{"compound": "Ca3 Ge4 In2", "space_group": "C2/m, monoclinic", "method": "r2SCAN meta-GGA", "volume [Å³/atom]": 24.4}
{"compound": "HMnOF", "space_group": "Cmc21", "method": "DFT (PBEsol)", "volume [Å³/atom]": 10.8}
{"compound": "As2 Ba3 O8", "space_group": "R-3m, rhombohedral", "method": "MACE-MPA-0 (machine-learned potential)", "volume [Å³/atom]": 16.3, "experimental value": "volume = 15.63 Å³/atom (diffraction)"}
{"compound": "Cu5 Ni4 Sn3", "space_group": "P3m1, trigonal", "system": "+1% equibiaxial strain in (11-20)", "method": "r2SCAN meta-GGA", "volume [Å³/atom]": 13.4}
{"compound": "Ni2 Sc1 Y5 Zn4", "space_group": "C2/m, monoclinic", "method": "HSE06 hybrid DFT", "volume [Å³/atom]": 21.0}
{"compound": "As1 Hf2 K1 O6", "space_group": "Amm2, orthorhombic", "method": "DFT (PBEsol)", "volume [Å³/atom]": 13.7}
{"compound": "Cu2 Ga3 Ni1 Sc2 Zr1", "space_group": "Cm, monoclinic", "method": "DFT (PBEsol)", "volume [Å³/atom]": 15.6}
{"compound": "ordered K₂CuP₀.₅Sb₀.₅", "space_group": "Amm2, orthorhombic", "method": "r2SCAN meta-GGA", "volume [Å³/atom]": 29.4}
{"compound": "NS2", "space_group": "Im-3", "method": "HSE06+D3(BJ)", "volume [Å³/atom]": 20.3}
{"compound": "In4 Ni7 Pd1", "space_group": "P-6m2, hexagonal", "method": "MACE-MPA-0 (machine-learned potential)", "volume [Å³/atom]": 14.6}
{"compound": "Ni5CuAl4", "space_group": "P4/mmm", "method": "HSE06 hybrid DFT", "volume [Å³/atom]": 11.6}
{"compound": "C2 Pb1 Si1 Ti4", "space_group": "P-6m2, hexagonal", "method": "HSE12s", "volume [Å³/atom]": 13.9}
{"compound": "Be2Zn3Te5", "space_group": "R3m", "method": "PET-MAD-S 1.6+D3(BJ) (machine-learned potential)", "volume [Å³/atom]": 25.7}
{"compound": "As3 Na1 Zn4", "space_group": "R-3m, rhombohedral", "system": "uniaxial [11-20] strain of -0.8%", "method": "DFT (PBEsol)", "volume [Å³/atom]": 19.8, "experimental value": "unstrained As3 Na1 Zn4 (R-3m): volume = 20.61 Å³/atom (200 K, diffraction)"}
{"compound": "B2 Mo1 V1", "space_group": "Cc, monoclinic", "method": "r2SCAN meta-GGA", "volume [Å³/atom]": 9.7}
{"compound": "La2 Mn4 Sn4 Y1", "space_group": "Immm, orthorhombic", "system": "under 2 GPa pressure", "method": "SevenNet-0 (machine-learned potential)", "remark": "not the ground state", "volume [Å³/atom]": 22.7}
{"compound": "ordered Sr₀.₅Ca₀.₅PdAl₂Si", "space_group": "C2, monoclinic", "system": "+2.4% equibiaxial strain in (100)", "method": "PET-OMat-S (machine-learned potential)", "volume [Å³/atom]": 19.8}
{"compound": "LiTaSe3", "space_group": "Pnma", "method": "DFT (PBEsol)", "volume [Å³/atom]": 21.1}
{"compound": "paramelaconite (Cu₄O₃)", "system": "-0.8% equibiaxial strain in (110)", "method": "DFT (PBEsol)", "remark": "doubtful", "volume [Å³/atom]": 11.7, "experimental value": "unstrained Cu4O3 (I41/amd): volume = 12.09 Å³/atom (diffraction)"}
{"compound": "TaNb2MoC4", "space_group": "P1", "system": "Cm order", "method": "r2SCAN meta-GGA", "volume [Å³/atom]": 11.0}
{"compound": "PbRuO3", "space_group": "P21/m", "system": "at 4 GPa", "method": "HSE06+D3", "volume [Å³/atom]": 12.6}
{"compound": "C1 Ca2", "space_group": "Fm-3m, cubic", "method": "HSE06 hybrid DFT", "volume [Å³/atom]": 20.5}
{"compound": "Bi3 In1 S6", "space_group": "R3m, rhombohedral", "method": "rev-vdW-DF2", "volume [Å³/atom]": 25.3}
{"compound": "Co4Ni3Ga", "space_group": "I4/mmm", "system": "+0.5% biaxial strain in the (001) plane", "method": "DFT (PBEsol)", "volume [Å³/atom]": 10.7}